DFT results

Calculations on K₂LiCrH₆ (potassium lithium chromium hydride) (space group P3̄m1, no. 164) with CAM-B3LYP yield a computed band gap of 8.2 eV. With GW (G0W0 from HSE06), we obtain for bcc SF₆ a computed band gap of 13.4 eV. In experiments on MoNiO4 (P2/c), the band gap is 1.7 eV (polycrystal, 295 K, optical reflectance edge). Calculations on wolframite-type MoNiO₄ (space group P2/c, no. 13) with PBEsol+U yield a computed band gap of 1.9 eV. With r2SCAN meta-GGA, we obtain for Lu6TeSSe (space group Cm) a computed band gap of 0.0 eV. Calculations on GaBrF (space group P-1) with vdW-DF yield a computed band gap of 2.2 eV. With v2-sregTM, we obtain for intermetallic CoPt₂Cu₂ (space group P3̄m1, no. 164) a computed band gap of 0.0 eV. Calculations on La2Fe17 (space group R-3m) (-2% biaxial strain in the (0001) plane) with PBEsol+DMFT yield a computed band gap of 0.0 eV. With HSE06 hybrid DFT, we obtain for intermetallic Mg₅Zr₃ (space group I4/mmm, no. 139) (under biaxial strain of -4.5% in the (001) plane) a computed band gap of 0.0 eV.